We ran DFT (r2SCAN) on Na2MoBr6 (R-3, rhombohedral) (uniaxially strained by -4.5% along [11-20], zero transverse strain) and found that its net magnetic moment μ is 0.22 μB per atom.

When CoMo3 (Immm, orthorhombic) (+1% uniaxial strain parallel to [001]) is calculated with HISS, the net magnetic moment μ is 0.58 μB per atom.

When CsCoS2 (Immm, orthorhombic) (-3.6% uniaxial strain parallel to [001]) is calculated with DFT (r2SCAN), the net magnetic moment μ is 0.94 μB per atom.

We ran hybrid DFT (HSE06) on ZnMoF6 (R-3) and found that its net magnetic moment μ is 0.25 μB per atom.

When TiVO3 (R3c) is calculated with TASK (remark: not the ground state), the net magnetic moment μ is 0.60 μB per atom.

When PbRuTeO6 (P312) (at 2.5 GPa) is calculated with DFT (r2SCAN), the net magnetic moment μ is 0.22 μB per atom.

When L12 PtNi3 (Pm-3m, cubic) is calculated with DFT (r2SCAN), the net magnetic moment μ is 0.71 μB per atom. In experiments on it, the saturation moment per atom is 0.415 μB (Cu3Au type, 0 K, ordered state).

When GdYO2F2 (C2/m, monoclinic) is calculated with hybrid DFT (HSE06), the net magnetic moment μ is 1.17 μB per atom.

When Cr3Ga (Fm-3m, cubic) is calculated with AM05+SOC, the net magnetic moment μ is 0.69 μB per atom.

When Cr4Te3Se5 (R3) is calculated with DFT (r2SCAN), the net magnetic moment μ is 0.88 μB per atom.

When Mn2OSe (I-42d) (on the lattice of Zn2OSe) is calculated with DFT (r2SCAN), the net magnetic moment μ is 2.50 μB per atom.

We ran hybrid DFT (HSE06) on CoNi3Cu2 (P3m1, trigonal) and found that its net magnetic moment μ is 0.79 μB per atom.

When Pr2Mn4Si3Ge (Amm2, orthorhombic) is calculated with DFT (PBEsol) (remark: doubtful), the net magnetic moment μ is 1.03 μB per atom.

When Cu2CoI4 (I-42m, tetragonal) is calculated with DFT (r2SCAN), the net magnetic moment μ is 0.00 μB per atom.

When BaNi3Ag2 (P6/mmm, hexagonal) (in the unit cell of BaPt3Ag2) is calculated with TM, the net magnetic moment μ is 0.12 μB per atom.

We ran TM on Co2FeAl (P4/mmm, tetragonal) and found that its net magnetic moment μ is 1.23 μB per atom. When Co2FeAl (Fm-3m) is measured, the saturation moment per atom is 1.35 μB (polycrystal, 4.2 K, SQUID magnetometry).

We ran HSE06+D3(BJ) on CuC4N2H4Cl2 (C2/m, monoclinic) (at a pressure of 3 GPa) and found that its net magnetic moment μ is 0.08 μB per atom.

We ran optB86b-vdW on HfZr2Ta3Mn6 (Cmmm, orthorhombic) and found that its net magnetic moment μ is 0.09 μB per atom.

We ran MS-B86bl on spinel MgV2O4 (+0.8% uniaxial strain parallel to [001]) (remark: not the ground state) and found that its net magnetic moment μ is 0.57 μB per atom.

When MnRu2Bi (Fm-3m, cubic) is calculated with DFT (LDA), the net magnetic moment μ is 1.01 μB per atom.

We ran hybrid DFT (HSE06) on Mo4Se3 (R-3m, rhombohedral) (in the unit cell of Bi4Se3) and found that its net magnetic moment μ is 0.86 μB per atom.

When Ti3AuN (Pm-3m, cubic) ((001) in-plane biaxial strain of +3%) is calculated with DFT (LDA), the net magnetic moment μ is 0.00 μB per atom.

When NiIrCo2 (F222, orthorhombic) is calculated with DFT (PBEsol) (remark: doubtful: it relaxed to a cell whose proportions differ from the given one's by over 8%), the net magnetic moment μ is 0.98 μB per atom.

When ruthenium sesquisilicide (Ru2Si3) (I4/mmm, tetragonal) is calculated with DFT (LDA), the net magnetic moment μ is 0.00 μB per atom.